{"compound": "orthorhombic stannous chlorofluoride", "space_group": "#62", "method": "optB86b-vdW", "formation energy per atom [eV/atom]": -1.81}
{"compound": "monoclinic Pd2HgLi2O4", "space_group": "#12", "method": "DFT (r2SCAN)", "formation energy per atom [eV/atom]": -1.02}
{"compound": "rhombohedral Sn2HgCaO6", "space_group": "#146", "method": "hybrid DFT (HSE06)", "volume per atom [Å³ per atom]": 13.7}
{"compound": "orthorhombic GaCuK2P2", "space_group": "#59", "method": "r²SCAN+rVV10 with independent particles and HSE06's gap, at long wavelengths", "IPA birefringence Δn(0) in the static limit": 1.201, "long-wavelength refractive index (IPA)": 3.00}
{"compound": "orthorhombic AlMgKF6", "space_group": "#74", "method": "DFT (r2SCAN)", "net magnetic moment μ [Bohr magnetons per atom]": 0.00}
{"compound": "rhombohedral Ta2TiC2", "space_group": "#166", "method": "DFT (r2SCAN)", "formation energy per atom [eV/atom]": -0.85}
{"compound": "orthorhombic CuAc2CsTeS3", "space_group": "#63", "method": "hybrid DFT (HSE06)", "calculated minimum direct energy gap [eV]": 2.57}
{"compound": "thallium indium sulfide-III", "space_group": "#194", "method": "r²SCAN+rVV10", "static dielectric constant": 32.6, "lab value": "TlInS2 (C2/c): static permittivity 16 (single crystal, along c, approximate, weakly dependent on temperature and frequency)"}
{"compound": "trigonal Cd2LiBrCl4", "space_group": "#156", "method": "r²SCAN+D4", "ρ_calc [g/cm^3]": 3.79, "ΔE vs. competing phases [meV/atom]": 31}
{"compound": "hexagonal bismuth(III) fluoride", "space_group": "#185", "method": "rev-vdW-DF2", "volume per atom [Å³ per atom]": 13.2, "lab value": "BiF3 (Fm-3m): volume 12.10 Å³/atom (295 K, diffraction)"}
{"compound": "tetragonal HoB2C2", "space_group": "#127", "method": "PBEsol, fully quasi-harmonic", "direction-averaged CLTE (PBEsol, full QHA, T = 300 K) [ppm/°C]": 6.4}
{"compound": "hexagonal Zn2Ba", "space_group": "#191", "method": "DFT (r2SCAN)", "integrated solar absorptance A_sol of an optically flat surface [%]": 32, "negative of the ratio of the real to the imaginary part of the permittivity at 555 nm": 1.41, "optical reflectivity at a wavelength of 555 nm [%]": 68, "visible light transmittance of a film 10 nm thick [%]": 51, "reflectance difference between polarizations at 555 nm [points]": 27, "principal plasma energy ratio ħω_p,mid/ħω_p,max": 1}
{"compound": "AuCu3-type Bi3La", "method": "DFT (PBEsol)", "volume per atom [Å³ per atom]": 30.1}
{"compound": "tetragonal Pt2FeNb", "space_group": "#123", "method": "DFT (r2SCAN)", "net magnetic moment μ [Bohr magnetons per atom]": 0.00}
{"compound": "monoclinic AuRbCs", "space_group": "#12", "method": "DFT (r2SCAN)", "ρ_calc [g/cm^3]": 3.99, "cohesive energy (E_coh) [eV/atom]": 1.85}
{"compound": "tetragonal MgBaS4", "space_group": "#125", "method": "DFT (r2SCAN)", "calculated minimum direct energy gap [eV]": 1.53}